formula & symmetry & case & lab value & functional & remark & result \\
\hline
Se & Pm-3m & - & Se (P21/c): volume 28.47 Å³/atom (173 K, diffraction) & GGA-PBE & - & mean atomic volume 23 A^3/atom \\
Mg$_5$SSe$_2$Te$_2$ & Imm2 & - & - & DFT-LDA & - & mean atomic volume 28 A^3/atom \\
Cd$_2$HgMgS$_4$ & P1 & P1-ordered, unlike-pair fraction 56% & - & HSE06@PBE & - & computed band gap 2.1 eV \\
BN & Fm-3m & - & BN (phase not stated): formation enthalpy -254.4 kJ/mol (298 K) & PET-OMAD-S (machine-learned potential) & doubtful: it includes the strain energy of another functional's geometry & formation energy per atom 0.3 eV per atom \\